| Formula | Symmetry | Case | Method | Work function Φ [eV] | experiment |
|---|---|---|---|---|---|
| cubic rhenium trioxide | - | (211) surface plane | DFT (r2SCAN) | 5.8 | ReO3 (Pm-3m): work function = 6.75 eV (film, polycrystalline) |
| Ti₆PbTe | Pm3̄, No. 200 | (111) surface plane | r²SCAN+rVV10 | 3.8 | - |
| V₂B₂C | R3̄m, No. 166 | (011̄5) surface plane | DFT (r2SCAN) | 4.5 | - |
| LaPt | Cmcm, No. 63 | (010) surface plane, another cut | DFT (r2SCAN) | 3.2 | - |
| tetragonal pentamolybdenum trisilicide | I4/mcm, No. 140 | (211) surface plane | DFT (r2SCAN) | 4.6 | - |
| CsYAgTe3 | Cmcm | (152) surface | r²SCAN+rVV10 | 4.7 | - |
| Ti₂W₃Re₂Os | R3̄m, No. 166 | (123̄8) surface plane | DFT (r2SCAN) | 4.1 | - |
| FeNi2 | Cmmm | (511) surface | DFT (r2SCAN) | 4.6 | - |
| LiTe₃ | Im3̄m, No. 229 | (211) surface plane | r²SCAN+rVV10 | 4.8 | - |
| TlSn4 | R-3m | (0001) surface | DFT (r2SCAN) | 3.6 | - |
| CsAu₄ | Fmmm, No. 69 | (112) surface plane | r²SCAN+rVV10 | 3.9 | - |
| PtSnO₄ | Cmmm, No. 65 | (010) surface plane | DFT (r2SCAN) | 6.2 | - |
| SrIrO₃ | Cmcm, No. 63 | (130) surface plane | DFT (r2SCAN) | 3.3 | SrIrO3 (orthorhombic perovskite, Pnma): work function = 5.3 eV (film, XPS secondary electron cut-off) |
| Hf2O | P-3m1 | (01-11) surface | DFT-PBEsol | 3.4 | - |
| BaCu₂Zn₉ | I4₁/amd, No. 141 | (101) surface plane | DFT (r2SCAN) | 3.3 | - |
| ReMn₂B | Cmcm, No. 63 | (130) surface plane | DFT (r2SCAN) | 4.8 | - |
| Li₂NiSi | P4₂/mmc, No. 131 | (113) surface plane, no spin | DFT (r2SCAN) | 3.1 | - |
| hcp Co | P63/mmc | (10-10) surface | DFT (r2SCAN) | 4.7 | Co (P63/mmc): work function = 4.95 eV |
| CsCu₃Se₃ | P6₃/mcm, No. 193 | (0001) surface plane | r²SCAN+rVV10 | 3.5 | - |
| Re₂C | P6₃/mmc, No. 194 | (101̄1) surface plane | DFT (r2SCAN) | 5.1 | - |
| In8Sn2O15 | C2/c | (113) surface | DFT (r2SCAN) | 3.9 | - |
| MnAg₃ | Imma, No. 74 | (114) surface plane | DFT (r2SCAN) | 4.4 | - |
| Ta₂NbB₂ | Cmmm, No. 65 | (131) surface plane | DFT (r2SCAN) | 4.0 | - |
| NbNiIr | Pnma | (012) surface, no spin | DFT (r2SCAN) | 4.7 | - |